Calculated properties

formula	space group	case	measured	functional	remark	result
Pb2SnTiO6	Pmm2	-	-	PBEsol	-	atomic volume 13 Å^3/atom
Rh2S3	R-3c	at a pressure of 6 GPa	Rh2S3 (Pbcn) at ambient pressure: volume = 15.54 Å³/atom (diffraction)	MACE-MPA-0 (machine-learned potential)	-	atomic volume 16 Å^3/atom
ScPb2TaO6	C2/m	-	ScPb2TaO6 (Fm-3m): highest zone-centre phonon = 830 cm⁻¹ (Raman scattering)	PET-OMat-S (machine-learned potential)	without LO-TO splitting	highest optical phonon frequency at Γ 780 cm⁻¹
ordered W0.5Mo0.5N	Cc	-	-	r²SCAN	-	atomic volume 10 Å^3/atom
In2BP2As	Imm2	-	-	rSCAN	-	computed band gap 0.5 eV
AlCu	R-3m	under uniaxial strain of -1.2% in the [0001] direction	-	PW91	-	N(E) within ~0.2 eV of E_F 0.308 states/eV per atom; mean carrier speed at the Fermi energy 9.896 10⁵ m/s; strain energy 1.366 meV/atom; stress along the uniaxial loading direction (positive for tension) -2.784 GPa
ordered Ti0.75Zr0.25N	C2/m	-	-	r²SCAN	-	N(E) within ~0.2 eV of E_F 0.409 states/eV per atom
Zn2PBr	-	ultrathin sheet	-	PW91	-	computed band gap 0.4 eV
V2WTiO8	Pm	-	-	SevenNet-l3i5 (machine-learned potential)	-	compression modulus 188 GPa
antifluorite Na2Se	-	under uniaxial strain of +1% in the [001] direction	unstrained Na2Se (Fm-3m): volume = 26.31 Å³/atom (diffraction)	MACE-MPA-0 (machine-learned potential)	-	atomic volume 27 Å^3/atom
LuTaO4	Cmmm	-	-	WC	-	computed band gap 2.7 eV
Cd2Nb	Fddd	-	-	LDA	-	N(E) within ~0.4 eV of E_F 0.634 states/eV per atom
BiScO3	P3m1	-	-	SevenNet-0 (machine-learned potential)	-	E_form -2.3 eV/atom
ordered MgS0.5Te0.5	P3m1	(11-20) in-plane biaxial strain of +2%	-	GW (G0W0@LDA)	-	computed direct gap E_g,dir 2.331 eV
CuScF2I2	P4mm	-	-	PBE+D3(BJ)	-	atomic volume 21 Å^3/atom
HfSnSi2O8	I-4m2	sheared by +3% between the [100] and [001] axes	-	LDA	-	computed band gap 2.5 eV